DFT results

* Ga8Se7S [P3m1]: TASK hole effective mass (harmonic mean over directions) 0.369 m_0
* WVS2Te2 [P3m1]: rVV10 atomic volume 22.3 Å³/atom
* layered perovskite Sr2MoO4 [I4/mmm], at 8 GPa: PET-OMAD-S (machine-learned potential) atomic volume 13.1 Å³/atom
* rhombohedral Ge$_3$Bi$_2$Te$_6$ [R3m], +0.5% biaxial strain parallel to (0001): DFT-LDA atomic volume 29.2 Å³/atom [experimental value: unstrained Ge3Bi2Te6 (R3m): volume 28.37 Å³/atom (diffraction)]
* tetragonal Zr$_4$CSb$_4$ [I4/mmm]: DFT-LDA atomic volume 29.2 Å³/atom
* TiSi2O6 [C2]: DFT (PBE) atomic volume 14.2 Å³/atom
* tetragonal ordered In$_{0.5}$Al$_{0.5}$Sb [P-4m2]: GW (G0W0@PBE) calculated E$_{gap}$ 1.10 eV
* tetragonal ordered Hf$_{0.25}$Zr$_{0.75}$Se$_2$ [P-42m]: DFT (PBE) heat of formation -1.08 eV/atom
* ZrWS2 [Pmm2]: GFN1-xTB (tight binding) (remark: doubtful: it relaxed to a cell whose proportions differ from the given one's by over 8%) D(E) averaged from about 0.2 eV below to about 0.2 eV above E$_F$ 0.830 states/eV per atom, avg. Fermi velocity v$_F$ 2.165 10⁵ m/s
* rhombohedral ordered GaP$_{0.2}$As$_{0.8}$ [R3m]: SevenNet-0+D3(BJ) (machine-learned potential) (remark: without LO-TO splitting) highest Γ-point phonon frequency 347 cm^-1
* FeSi-type RuSi: DFT (PBE) D$_{calc}$ 8.082 g/cm3, mean nearest-neighbor separation 2.394 Å, unit cell dimension a 4.735 Å, mean distance between the ruthenium site and the 7 closest atoms 2.545 Å [experimental value: density 8.25 g/cm³ (FeSi type), a = 4.7 Å (cubic, T^4)]
* cubic Ba$_2$YTaO$_6$ [Fm-3m]: DFT (PBE) D$_{calc}$ 6.900 g/cm3, mean nearest-neighbor separation 2.234 Å, unit cell dimension a 8.511 Å, mean distance between the tantalum site and the 6 closest atoms 2.010 Å [experimental value: a = 8.435 Å (diffraction)]
* hexagonal TiMoS$_4$ [P-6m2]: DFT-LDA elastic stiffness c44 13.81 GPa
* CsMn2P2 [I4/mmm]: DFT (PBEsol) atomic volume 20.3 Å³/atom [experimental value: volume 23.87 Å³/atom (diffraction)]
* HfTiGe2 [Pmmn]: DFT (PBE) atomic volume 17.7 Å³/atom
* TiBiFe2O6 [R3], uniaxially strained by -1.5% along [0001]: DFT (PBE) (remark: not the ground state) D(E) averaged from about 0.2 eV below to about 0.2 eV above E$_F$ 0.527 states/eV per atom, near-E$_F$ spin polarization -99.99 %, largest local magnetic moment (spin contribution) 4.023 Bohr magnetons
* monoclinic Cu$_2$InAlO$_4$ [C2/m], -0.5% uniaxial strain parallel to [100]: SevenNet-0+D3(BJ) (machine-learned potential) atomic volume 12.0 Å³/atom
* FeC2N2Te2 [C2/m]: rev-vdW-DF2 D$_{calc}$ 4.708 g/cm3, mean nearest-neighbor separation 1.529 Å, unit cell dimension a 10.96 Å, lattice constant b 3.833 Å, c 6.248 Å, conventional unit cell angle β 102.8 degrees
* tetragonal Sn$_3$Al [P4/mmm]: DFT (PBE) atomic volume 25.2 Å³/atom
* tetragonal BaPbSn$_2$O$_6$ [P4/mmm]: DFT (PBEsol) bulk modulus B 157 GPa
* tetragonal Zn$_3$P$_2$: DFT (PBEsol) calculated E$_{gap}$ 0.25 eV [experimental value: band gap 1.5 eV (tetragonal, direct)]
* ScZr2C3 [I4/mmm], +1.5% biaxial strain in the (110) plane: BLYP atomic volume 13.8 Å³/atom
* orthorhombic Hf$_3$NbO$_8$ [Amm2]: DFT (PBEsol) first-shell Hf bond distance (max.) 2.379 Å
* Ba2NbZrO6 [P4/mmm]: SCAN (remark: doubtful: it includes the strain energy of another functional's geometry) heat of formation -3.34 eV/atom